Calculated properties

With r2SCAN meta-GGA, we obtain for a (001) slab of hafnium telluride Hf₅Te in C2/m a vacuum work function of 3.87 eV.

Calculations on the chromium manganese cobalt silicide CrMn₄Co₁₀Si₅ in R-3m with r2SCAN meta-GGA yield an incompressibility of 238 GPa.

Calculations on the (0001) surface of LaHfSbO6 in P312 with band alignment (HSE06, as a correction to r2SCAN) (remark: about 2.1 eV less on a face of like energy) yield a CBO with respect to cubic SiC (HSE06) of 3.45 eV.

Calculations on delafossite cuprous ferrite in R-3m with r2SCAN+U+rVV10 yield a calculated density of 5.54 g/cc and an E_compound − E_competing phases of 10 meV atom⁻¹. Experimentally, it has a density of 5.41 g/cm³ (delafossite).

With r2SCAN meta-GGA, we obtain for intermetallic TiW in Fd-3m a heat of formation of -0.02 eV per atom.

Calculations on a (210) slab of tungsten digermanide (WGe₂) in Pnma with RPBE yield a vacuum work function of 4.40 eV.

Calculations on TbTaO4 in P2/c with HSE06 hybrid DFT (remark: 4f levels left out) yield a calculated minimum direct band gap of 6.11 eV and a bandgap calculated with spin–orbit coupling (SOC) of 5.62 eV. Experiment gives TbTaO4 (C2/c) a band gap of 4.0 eV (optical transmittance).

Calculations on AgCdSb in F-43m with r2SCAN meta-GGA yield a net magnetization of 0.00 μ_B/atom.

Calculations on a (116) slab of magnesium indium nitride Mg₄In₂N in I4₁/amd with r2SCAN meta-GGA yield a vacuum work function of 3.95 eV.

With r2SCAN+rVV10, we obtain for the lead telluride PbTe₂ in I4/mcm an elongation of the equilibrium crystal shape of 1, a flatness of the minimum-surface-energy crystal shape of 1.18, a surface area fraction of the dominant form on the equilibrium crystal shape of 57 %, a weighted surface energy γ̄ (Wulff shape) of 0.36 J/m^2, a 5 nm particle formation energy of -0.183 eV per atom and a sphericity of the Wulff shape of 0.94.

With HSE06 hybrid DFT, we obtain for the barium magnesium oxide BaMg₂O₃ in Immm a calculated minimum direct band gap of 4.93 eV and a bandgap calculated with spin–orbit coupling (SOC) of 4.71 eV.

Calculations on pyrochlore yttrium dititanate with an optimally tuned hybrid with spin-orbit coupling yield a calculated band-gap energy of 4.85 eV.